We ran RPBE on Nb3Se5Cl7 (P21/m, #11) (remark: it relaxed far from the starting structure) and found that its E_form is -0.99 eV/atom. When NdFeO3 (Pnma, #62) is calculated with vdW-DF3-opt2 (remark: in its own antiferromagnetic order; 4f moments left out), the net spin moment is 0.00 μB per atom. We ran PBE on delta-AlO(OH) (Pmn21, #31) and found that its E_form is -2.24 eV/atom. Experiment gives AlO(OH) (boehmite, Cmcm) a formation enthalpy of -2.558 eV/atom (298 K). We ran r²SCAN+D4 on layered perovskite Nd2Ti2O7 and found that its V/N is 12.3 A^3/atom. In experiments on it, the volume is 12.26 Å³/atom (293 K, diffraction). When Ba2B6O9(OH)4 (P21, #4) (at the r²SCAN equilibrium geometry) is calculated with DD-RSH-CAM with spin-orbit coupling, the computed direct band gap is 9.69 eV. We ran B3LYP on SrCrO4 (P21/c) and found that its unit-cell edge length a is 6.846 Å, its cell parameter along the b axis is 7.482 Å, its c lattice constant is 8.683 Å and its crystallographic angle β is 126.18 deg. Measurements on SrCrO4 (P21/c) find a = 7.065, b = 7.376, c = 6.741 Å (monazite-type, P21/n setting, powder XRD, on the paper's own axes). We ran revPBE on B20 FeGe (P213) and found that its unit-cell edge length a is 4.692 Å. As measured, it has a = 4.701 Å (cubic B20, 290 K). When α-Mn2SiO4 is calculated with PBE0, the unit-cell edge length a is 10.602 Å, the cell parameter along the b axis is 6.262 Å and the c lattice constant is 4.893 Å. As measured, it has a = 10.6, b = 6.258, c = 4.903 Å (diffraction, on the paper's own axes). When sphalerite-type CdTe is calculated with HSE06, the E_form is -0.60 eV/atom. Experimentally, it has a formation enthalpy of -0.5317 eV/atom (298 K). When orthorhombic perovskite ScAlO3 is calculated with revPBE, the bulk modulus is 194 GPa. In the lab, it shows a bulk modulus of 218 GPa (GdFeO3-type perovskite, isothermal, from high-pressure compression). When GdSi (Pnma, #62) is calculated with PBE, the site-resolved spin magnetic moment of Gd is 7.05 μB. We ran PBE on wurtzite CdSe (P63mc) and found that its highest Γ-point phonon frequency including LO-TO splitting is 190 cm-1. When it is measured, the zone-centre LO phonon is 218 cm⁻¹ (hexagonal, infrared lattice spectra). We ran HSEsol on Ca4PrO(BO3)3 (Cm) and found that its unit-cell edge length a is 8.084 Å, its cell parameter along the b axis is 15.878 Å, its c lattice constant is 3.587 Å and its crystallographic angle β is 101.40 deg. In the lab, it shows a = 8.135, b = 16.067, c = 3.602 Å (295 K, powder XRD, on the paper's own axes). When 2H-WSe2 (P63/mmc) is calculated with r²SCAN, the E_form is -0.61 eV/atom. When it is measured, the formation enthalpy is -185.3 kJ/mol (298 K). We ran HSE06 on aragonite-type PbCO3 and found that its V/N is 13.8 A^3/atom. Experimentally, it has a volume of 13.54 Å³/atom (diffraction). We ran OFR2 on IrSn2 (Fm-3m, #225) and found that its unit-cell edge length a is 6.344 Å. Experiment gives it a = 6.34 Å (cF12). When sillenite Bi12SiO20 is calculated with HSE06+D3, the E_form is -1.37 eV/atom. When bytízite (Cu3SbSe3) is calculated with OFR2, the E_form is -0.14 eV/atom. When it is measured, the formation enthalpy is -164 kJ/mol (at 298 K, by electromotive force measurements). When GdCd4O(BO3)3 (Cm, #8) is calculated with vdW-DF3-opt2, the net spin moment is 0.39 μB per atom. We ran r²SCANh on 1T-PtS2 (P-3m1, #164) and found that its V/N is 20.6 A^3/atom. In experiments on it, the volume is 18.26 Å³/atom (diffraction). When geversite (PtSb2) is calculated with LAK, the longitudinal sound speed is 4.17 km s⁻¹, the vT is 2.47 km s⁻¹ and the Debye temp. is 279 K. In the lab, it shows a Debye temperature of 330 K (pyrite, single crystal, 0 K, calorimetric, approximate). We ran r²SCAN+rVV10 on Cs2Ag2TiS4 (P42/mcm, #132) and found that its V/N is 27.2 A^3/atom. Experimentally, it has a volume of 27.35 Å³/atom (153 K, diffraction). When Bi2MnTe4 (R-3m, #166) is calculated with HSEsol, the computed band gap is 1.05 eV. In the lab, it shows a band gap of 0.17 eV (single crystal, 30 K, infrared interband onset). When sphalerite ZnTe is calculated with r²SCAN0, the computed direct band gap is 3.21 eV. Experimentally, it has a band gap of 2.26 eV (bulk). We ran PBE+U on RbCoF3 (Pm-3m) (remark: the highest of several) and found that its longitudinal optical phonon frequency at the Γ point is 427 cm-1. When hexagonal perovskite Ba5Ta4O15 is calculated with r²SCAN+rVV10, the energy required to separate the solid into free neutral atoms is 7.02 eV/atom. When rock-salt VO (Fm-3m) is calculated with HSE06+D3 (remark: in its own antiferromagnetic order), the net spin moment is 0.00 μB per atom. We ran r²SCAN0 on zinc-blende GaSb (geometry: r2SCAN-rVV10) and found that its computed direct band gap is 1.64 eV. In experiments on it, the band gap is 0.75 eV (zincblende, 300 K, direct). When γ'-Bi2MoO6 is calculated with HSE06, the unit-cell edge length a is 17.368 Å, the cell parameter along the b axis is 22.688 Å, the c lattice constant is 5.655 Å and the crystallographic angle β is 90.49 deg. When Ba5In4Te4S7 (Imm2, #44) is calculated with optB88-vdW, the E_form is -1.41 eV/atom. When Be (P63/mmc, #194) is calculated with PBE+D3 (remark: without LO-TO splitting), the highest-frequency Γ mode without LO–TO splitting is 753 cm-1. When orthorhombic SrHfO3 (Pnma, #62) (at the r²SCAN equilibrium geometry) is calculated with r²SCAN with its own U and V, the computed band gap is 5.64 eV. Experimentally, SrHfO3 (Pnma) has a band gap of 6.1 eV (film, spectroscopic ellipsometry).